formula, symmetry, system, functional, remark, result, measured
Al3BN4, P-43m, -, DFT (r2SCAN), -, hole effective mass (harmonic mean over directions) 0.754 m_e, -
WNbTaC₃, "Imm2, #44", -, PET-OMat-S (machine-learned potential), -, K_0 310 GPa, -
NiHoP, "I4₁md, #109", -, DFT (PBE), -, formation energy from the elements -1.23 eV/atom, -
Ga2SeS, -, "sheet, +1% biaxial strain in its plane", DFT (r2SCAN), doubtful, ionization potential 6.39 eV, -
anatase-type ZrO2, I41/amd, +3% uniaxial strain along [001], GW (G0W0 from PBEsol), -, theoretical smallest valence-to-conduction band gap at the same k-point 6.127 eV, "unstrained ZrO2 (monoclinic, P21/c): smallest direct gap 5.3 eV (electron energy loss spectroscopy)"
Al₂SeS, -, nanosheet, DFT (PBE), -, theoretical band-gap energy 2.03 eV, -
KSr2AsCl2, P-6m2, -, PBE+D3(BJ), -, hole effective mass (harmonic mean over directions) 0.943 m_e; Hill shear modulus 14.15 GPa; VRH Young's modulus 36.48 GPa; C11 50.96 GPa; C12 25.15 GPa, -
wurtzite aluminum monophosphide, -, +3% uniaxial deformation along [11̄00], HSE06@PBE, -, theoretical smallest valence-to-conduction band gap at the same k-point 2.797 eV, "unstrained AlP (zincblende, F-43m): smallest direct gap 3.62 eV (298 K)"
WTiN, "P31m, #157", +2.4% (0001) biaxial strain, DFT (PBE), -, a 5.263 angstrom; c-axis length 4.720 angstrom; crystal density 10.81 g cm⁻³; average nearest-neighbor distance ⟨d_NN⟩ 2.101 angstrom; minimum first-shell distance around W 2.089 angstrom; maximum distance from W to its first-shell neighbors 2.132 angstrom, -
MgCdTe₂, "P3m1, #156", -, DFT (PBE), -, volume per atom 35.4 Å³/atom, -
Co₇Ir, "P6̄m2, #187", -, DFT (PBEsol), -, a 2.530 angstrom; c-axis length 15.97 angstrom; crystal density 11.34 g cm⁻³; average nearest-neighbor distance ⟨d_NN⟩ 2.442 angstrom; minimum first-shell distance around Ir 2.530 angstrom; maximum distance from Ir to its first-shell neighbors 2.593 angstrom, -
Sn₂HfGeO₈, "Pmmm, #47", -1.6% (100) biaxial strain, DFT (PBEsol), -, a 3.170 angstrom; b-axis lattice constant 6.555 angstrom; c-axis length 6.584 angstrom; crystal density 7.483 g cm⁻³; average nearest-neighbor distance ⟨d_NN⟩ 1.983 angstrom; minimum first-shell distance around Ge 1.915 angstrom, -
Pb2CGe, P-4m2, -, PET-OMAD-S (machine-learned potential), without LO-TO splitting, highest-frequency Γ mode without LO–TO splitting 420 cm-1, -
ZnK₄P₂, "C222₁, #20", -, DFT (r2SCAN), -, maximum distance from Zn to its first-shell neighbors 2.189 angstrom, -
HfSi2O6, C222, -, rVV10, -, theoretical band-gap energy 4.43 eV, -
B₃NPAs, "P3m1, #156", -, DFT (PBE), -, crystal density 3.971 g cm⁻³; average nearest-neighbor distance ⟨d_NN⟩ 1.812 angstrom; a 3.111 angstrom; c-axis length 7.601 angstrom; mean first-shell distance at the B site 1.897 angstrom, -